Calculated properties

LaMnSi in P4/nmm, opposite spins on successive (110) layers; DFT (r2SCAN); DOS near EF (about ±0.4 eV): 0.666 states/eV per atom; maximum local spin moment: 3.043 μB [experiment: LaMnSi (P4/nmm): ordered moment 3.27 μB (for Mn, at 1.4 K, by neutron diffraction, on a polycrystal)]
S8TaW3 in Cm, (100) in-plane biaxial strain of +1%; DFT (LDA) (remark: doubtful); DOS near EF (about ±0.4 eV): 0.215 states/eV per atom
B8C4GdLa in I4/mmm; DFT (LDA); DOS near EF (about ±0.4 eV): 0.353 states/eV per atom; degree of spin polarisation around EF: -22.13 %; maximum local spin moment: 6.524 μB
Ag6AsO8Sb in P23; SCAN; DOS near EF (about ±0.4 eV): 0.339 states/eV per atom
Ba3Se9Ti2Zr in P4mm, (100) in-plane biaxial strain of -2.4%; DFT-PBEsol; DOS near EF (about ±0.4 eV): 0.259 states/eV per atom; E_strained − E_unstrained: 9.732 meV per atom; mean biaxial stress (tension positive): -2.905 GPa
PSc3Te7 in R3m, pressurized to 4 GPa; DFT-PBE; DOS near EF (about ±0.4 eV): 0.405 states/eV per atom
Fe3CoPt3Ni5 in Pmm2, -0.75% biaxial strain in the (001) plane; DFT-PBE; DOS near EF (about ±0.4 eV): 0.877 states/eV per atom; degree of spin polarisation around EF: -52.80 %; maximum local spin moment: 2.993 μB; E_strained − E_unstrained: 1.273 meV per atom; mean biaxial stress (tension positive): -2.068 GPa
MoSi8Ti3 in C222, (001)-plane biaxial strain: +1%, cell clamped out of plane; DFT-PBE; DOS near EF (about ±0.4 eV): 0.321 states/eV per atom
Co6Ge6Zr in P6/mmm, (0001) in-plane biaxial strain of +2%; r2SCAN+rVV10; DOS near EF (about ±0.4 eV): 0.589 states/eV per atom; E_strained − E_unstrained: 10.44 meV per atom; mean biaxial stress (tension positive): 6.326 GPa
InB5N6 in P-6m2; rVV10 (remark: doubtful); DOS near EF (about ±0.4 eV): 0.100 states/eV per atom
NaMo6Se8 in R-3; r2SCAN+rVV10; DOS near EF (about ±0.4 eV): 0.488 states/eV per atom
HfO8Ti2V in Cmmm, under uniaxial strain of +1.6% in the [100] direction; DFT-PBEsol (remark: doubtful); DOS near EF (about ±0.4 eV): 0.277 states/eV per atom; degree of spin polarisation around EF: 89.49 %
Li6S8SiW in P-42m; DFT-PBE; DOS near EF (about ±0.4 eV): 0.462 states/eV per atom
C8Hf2Ta3V3 in Pm; WC; DOS near EF (about ±0.4 eV): 0.452 states/eV per atom
Co2Al5 in P63/mmc, +2.4% biaxial strain in the (0001) plane, other dimensions held; WC; DOS near EF (about ±0.4 eV): 0.299 states/eV per atom
C3Ge3HfSi5 in P3m1; SCAN (remark: doubtful); DOS near EF (about ±0.4 eV): 0.294 states/eV per atom